ordered BeS0.5Se0.5 (space group I-42d)
functional: DD-RSH-CAM
calculated band gap: 4.1 eV

MoCrN2 (space group P4/mmm)
functional: HSE06
remark: doubtful
calculated band gap: 0.0 eV

As2O3 (space group R3m), uniaxial [1-100] strain of -3%
functional: rVV10
remark: doubtful: it relaxed to a cell whose proportions differ from the given one's by over 8%
calculated band gap: 2.6 eV
lab value: unstrained As2O3 (phase not stated): band gap = 4.0 eV

Au2ZnSiSe4 (space group Pmn21), -3% uniaxial strain along [001], other dimensions held
functional: Hartree-Fock
calculated band gap: 7.7 eV

MgPb2SSe2 (space group I4mm)
functional: HSE06
calculated band gap: 1.5 eV

TaAsSe (space group Immm)
functional: r2SCAN
calculated band gap: 0.0 eV

Mg2Hg2SSe3 (space group R3m), +1.5% uniaxial strain along [1-100]
functional: B1WC
calculated band gap: 0.9 eV

Zr3Pd2PtIn3 (space group P-62m)
functional: HISS
calculated band gap: 0.0 eV

BI3 (space group P63/m), at 6 GPa
functional: rev-vdW-DF2
calculated band gap: 1.8 eV

Ti3NbCo4 (space group R-3m)
functional: PBEsol+SOC
calculated band gap: 0.0 eV

MnCs2F5 (space group P4/mmm), biaxially strained by +0.5% in the (001) plane
functional: B1WC
remark: not the ground state; doubtful
calculated band gap: 2.6 eV

AuPd2Pt (space group P4/mmm), +3% biaxial strain in (001), no Poisson relaxation
functional: HSE06
calculated band gap: 0.0 eV

Pt3In (space group I4/mmm)
functional: MN15-L
calculated band gap: 0.0 eV
lab value: Pt3In (Cu3Au type, Pm-3m): band gap = 0 eV (a metal, no gap)

paratellurite (TeO2)
functional: DD-r²SCANH
calculated band gap: 4.7 eV
lab value: optical gap = 3.75 eV (α)

ordered AlP0.5As0.5 (space group R3m), biaxially strained by -2.4% in the (10-10) plane
functional: DSH
calculated band gap: 2.0 eV

Au2RbPSe4 (space group I222), biaxially strained by +2.25% in the (001) plane
functional: MVS
calculated band gap: 1.7 eV

Ag3Na3Sb2 (space group R-3m)
functional: evGW@r²SCAN
calculated band gap: 0.7 eV

Ni2VTaO6 (space group R3)
functional: HSE06
calculated band gap: 3.1 eV

ordered Cu2NiSi0.5Ge0.5O5 (space group Cm), uniaxial [001] strain of +2.25%
functional: HSE06
calculated band gap: 3.0 eV

MgGeO3 (space group Pnma), constrained to the MgSiO3 lattice
functional: r2SCAN
calculated band gap: 5.4 eV
lab value: unstrained MgGeO3 (Pbca): optical gap = 5.68 eV (polycrystal, 295 K, diffuse reflectance)

Ni4RuPt3 (space group Pmm2)
functional: MGGAC
calculated band gap: 0.0 eV

Ba2SrMoO6 (space group Fm-3m)
functional: PBEsol
calculated band gap: 2.1 eV

β1-ThK2F6
functional: HSE06
calculated band gap: 9.0 eV

Li2MgNi3H9 (space group P-3m1)
functional: PBEsol
calculated band gap: 0.0 eV